In₂AlBi₃ (space group P3m1, No. 156) / RPBE (remark: doubtful) / density of states within about 0.2 eV of the Fermi level 0.044 states/eV per atom
In2GaAl4P7 (space group Imm2) / PET-OMAD-S (machine-learned potential) / formation energy -0.4 eV per atom
SnGe₄Si (space group Imm2, No. 44), -1% biaxial strain in the (001) plane / DFT-PBEsol / calculated band gap 0.0 eV
Fe₃N₄ (space group Fd3̄m, No. 227), on the lattice of Fe3O4 / DFT-PBE / mean distance to the nearest neighbour 1.973 Å / mean distance from the N site to its 4 nearest neighbours 2.005 Å
TiGeO4 (space group P-4m2) / DFT-PBEsol (remark: doubtful: it includes the strain energy of another functional's geometry) / formation energy -2.3 eV per atom
bismuth ruthenate pyrochlore, -1.5% biaxial strain in the (110) plane / DFT-r2SCAN / density 9.082 g/cm³ / mean distance to the nearest neighbour 2.041 Å / shortest distance from Ru to its first shell of neighbours 1.971 Å / longest distance from Ru to its first shell of neighbours 2.001 Å / strain normal to the (110) plane 1.164 %
Bi₃As₃Te₄Se₂ (space group P3m1, No. 156) / PBE+D3(BJ) / volume 28 Å³ per atom
Ca₂NbSnO₆ (space group P4/mmm, No. 123) / DFT-PBEsol / formation energy -2.5 eV per atom
GaAl₂As₃ (space group P3m1, No. 156), +1.2% biaxial strain in the (0001) plane / DFT-r2SCAN / energy relative to the unstrained cell 3.384 meV/atom / mean in-plane stress, positive in tension 1.988 GPa
Na₃BiO₄ (space group Cmmm, No. 65) / PET-OMat-S (machine-learned potential) / volume 14 Å³ per atom; vs experiment: Na3BiO4 (P2/c): volume = 13.08 Å³/atom (diffraction)
ordered KAl₁.₅Ga₁.₅ (space group R3m, No. 160), on the lattice of K2In3Ga3 / PW91 / calculated band gap 0.0 eV
BiSbSe3, sheet, +2% uniaxial strain along a shortest lattice vector, other dimensions held / DFT-PBEsol / electron affinity 5.2 eV
Sb₁₆Te₃ (space group R3̄m, No. 166) / PBE+D3(BJ) / lattice constant a 4.318 Å / lattice constant c 106.6 Å / density 6.748 g/cm³ / mean distance to the nearest neighbour 2.961 Å / shortest distance from Te to its first shell of neighbours 3.018 Å / longest distance from Te to its first shell of neighbours 3.150 Å; vs experiment: a = 4.282, c = 108.702 Å (powder, 90 K, diffraction)
MgSnO₂ (space group I4mm, No. 107) / PBE+D3(BJ) / lattice constant a 3.847 Å / lattice constant c 9.207 Å / density 4.266 g/cm³ / mean distance to the nearest neighbour 2.064 Å
Mn2AlB2 MAB phase (space group Cmmm) / DFT-PBE / formation energy -0.5 eV per atom
orthorhombic SiSe2 (space group Ibam) / r2SCAN+D3(BJ) / lattice constant a 5.953 Å / lattice constant b 9.655 Å / lattice constant c 5.840 Å / density 3.681 g/cm³ / mean distance to the nearest neighbour 2.281 Å / shortest distance from Si to its first shell of neighbours 2.281 Å; vs experiment: a = 5.998 Å (structure determination, on the paper's own axes), density = 3.65 g/cm³